Sb2Te3 (Fdd2, No. 43) by DFT (PBEsol) → theoretical bandgap 0.00 eV [experiment: Sb2Te3 (R-3m): band gap 0.28 eV]
(001)-oriented HfMn4As2 surface (P42/mnm, No. 136), 9.4 Å slab by DFT (r2SCAN) → theoretical bandgap 0.00 eV
(10-10)-oriented YGa3Al2 surface (P-3m1, No. 164), 15.7 Å slab by HSE12 → theoretical bandgap 0.00 eV
Ta4CoSi (P4/mcc, No. 124) by HISS → theoretical bandgap 0.00 eV
ordered Al0.25In0.75Br3 (C2, No. 5) by DD-r2SCANH → theoretical bandgap 5.02 eV
Y2SnC (R-3m) by DFT (PBEsol) → theoretical bandgap 0.00 eV
(110)-oriented CsKAgSb surface (Ama2, No. 40), 12.8 Å slab by MS-B86bl (remark: doubtful: the gap is so narrow that the bands may be crossed or inverted) → theoretical bandgap 0.05 eV
Cs2GeF2Br3Cl (Fmm2, No. 42) by hybrid DFT (HSE06) → theoretical bandgap 3.68 eV
(010)-oriented La2AgCu surface (Pmn21, No. 31), 22.4 Å slab by hybrid DFT (HSE06) → theoretical bandgap 0.00 eV
CoNiAs (F-43m, No. 216) by DFT (PBEsol) → theoretical bandgap 0.00 eV
Sr4Cu3AgZn2 (Cm) by DFT (r2SCAN) → theoretical bandgap 0.00 eV
Co2Ni3Cu2Al7 (Amm2, No. 38) by DFT (LDA) → theoretical bandgap 0.00 eV
(100)-oriented Rh4Zn3Sb surface (I4/mmm, No. 139), 8.6 Å slab by hybrid DFT (HSE06) → theoretical bandgap 0.00 eV
(11-20)-oriented SrPb2Te3 surface (P-3m1, No. 164), 6.9 Å slab by hybrid DFT (HSE06) → theoretical bandgap 0.87 eV
Bi3SbO2S4 (Cm, No. 8) by vdW-DF3-opt1 → theoretical bandgap 1.30 eV
Ti4NiBi2 (I4/mcm, No. 140) by BEEF-vdW → theoretical bandgap 0.00 eV